SrCo2GeP [I4mm] by BLYP -> density of states within about 0.2 eV of the Fermi level 0.542 states/eV per atom
Ta6AlSn [Pm-3] by rSCAN -> density of states within about 0.2 eV of the Fermi level 1.264 states/eV per atom
NaAg2InCl6 [R3], biaxially strained by -4.5% in the (0001) plane, cell otherwise fixed by PBEsol -> lowest optical phonon at the zone centre (negative if imaginary) 39.89 cm⁻¹, mean electronic relative permittivity 4.022, long-wavelength refractive index (mean over directions) 2.006
AlN (aluminum nitride) [R3m], -1.6% uniaxial strain parallel to [0001] by DSH -> calculated smallest direct gap 6.450 eV [expt.: AlN (F-43m): smallest direct gap 5.93 eV (film, spectroscopic ellipsometry)]
PbHg5S2Te4 [P3m1] by r2SCAN+rVV10 -> formation energy -0.15 eV per atom
Ga3AlSb2PN [Pm] by r2SCAN+SOC -> formation energy -0.26 eV per atom
W2GeP [P4mm] by r2SCAN -> lowest optical phonon at the zone centre (negative if imaginary) 140.7 cm⁻¹
SeOF2 (seleninyl fluoride) [P1], at 1 gigapascals by B3LYP -> calculated band gap 5.31 eV